C7 V8 (space group P4_332) by DFT-PBEsol => theoretical energy band gap 0.0 eV [measured: C7 V8 (phase not stated): band gap 0 eV (metallic, no gap)]
Ga16 Ge8 N32 Sn1 Zn7 (space group I-42m) by r²SCANh => theoretical energy band gap 0.9 eV
Na3PdAs3 (space group C2/m) by DFT-r2SCAN => theoretical energy band gap 0.0 eV
Ag7Mg(P2O7)4 (space group C2) by DFT-r2SCAN => theoretical energy band gap 0.6 eV
Co4 Fe1 Si3 Th1 (space group P6_3/m) by DFT-r2SCAN => theoretical energy band gap 0.0 eV
In1 La4 Mg3 (space group R-3m) by DFT-r2SCAN => theoretical energy band gap 0.0 eV
Ca1 O2 Zn1 (space group P4/mmm) by DFT-HSE06 => theoretical energy band gap 2.4 eV
K3 La1 O8 P2 (space group P2_1/m) by DFT-HSE06 => theoretical energy band gap 6.9 eV
F2 Yb1 (space group Fm-3m), non-spin-polarized by PBE0 => theoretical energy band gap 2.7 eV
Au1 Bi1 K2 (space group Cmcm) by DFT-HSE06 => theoretical energy band gap 1.4 eV
Hf3 Si1 (space group P4_2/n) by r²SCAN+rVV10 => theoretical energy band gap 0.0 eV
Sb1 Sn4 Sr3 (space group I4/mcm) by r²SCAN+rVV10 => theoretical energy band gap 0.0 eV
Ba1 Ga2 Mg2 N4 (space group P4/m) by DFT-HSE06 => theoretical energy band gap 2.9 eV
Cd16 Pb1 Se32 Zn15 (space group I-4m2) by HSEsol => theoretical energy band gap 1.3 eV
Sr3Ta2O8 (space group C2/c) by DFT-HSE06 => theoretical energy band gap 5.7 eV
La1 O6 Sb1 Ti1 (space group P312) by DFT-HSE06 => theoretical energy band gap 4.7 eV
I1 Sc1 Se1 (space group Pmmn) by rev-vdW-DF2 => theoretical energy band gap 1.2 eV
Al1 B2 Lu1 O6 (space group R-3) by DFT-HSE06 => theoretical energy band gap 7.8 eV
SrCu2S2 (space group P-3m1) by DFT-HSE06 => theoretical energy band gap 2.2 eV
BaTh(PO4)2 (space group C2/c) by DFT-HSE06 => theoretical energy band gap 7.5 eV
Sc4Rh3Cu (space group P4/mmm) by DFT-r2SCAN => theoretical energy band gap 0.0 eV
monoclinic SrAl2O4 by r²SCAN+rVV10 => theoretical energy band gap 4.9 eV [measured: band gap 6.5 eV]
Ba15 Ge16 Si16 V1 (space group P1) by DFT-HSE06 => theoretical energy band gap 0.5 eV
Mg1 O8 Sc2 Si2 (space group P2_1/c) by DFT-HSE06 => theoretical energy band gap 6.6 eV
Cu2 Pt5 Sn1 (space group Pbam) by DFT-r2SCAN => theoretical energy band gap 0.0 eV
O5 Ta2 (space group Pmmn) by DFT-HSE06 => theoretical energy band gap 3.9 eV [measured: O5 Ta2 (phase not stated): band gap 4.0 eV]
Ba2P2Se6 (space group P21/c) by an optimally tuned hybrid with spin-orbit coupling => theoretical energy band gap 3.8 eV
Pb4 S5 Sn1 (space group I4/mmm) by DFT-HSE06 (remark: without spin-orbit coupling) => theoretical energy band gap 0.4 eV [measured: Pb0.8Sn0.2S (alloy, Pnma): band gap 1.22 eV (295 K, diffuse reflectance)]
Ge1 Se2 Sr1 (space group Pmc2_1) by HSE06+D3 => theoretical energy band gap 1.1 eV
K2Ge2O5 (space group C2/c) by DFT-HSE06 => theoretical energy band gap 5.1 eV
Gd1 Mn3 O12 V4 (space group Im-3) by DFT-HSE06 => theoretical energy band gap 1.9 eV
In2 Mg2 Te5 (space group C2) by DFT-HSE06 => theoretical energy band gap 2.0 eV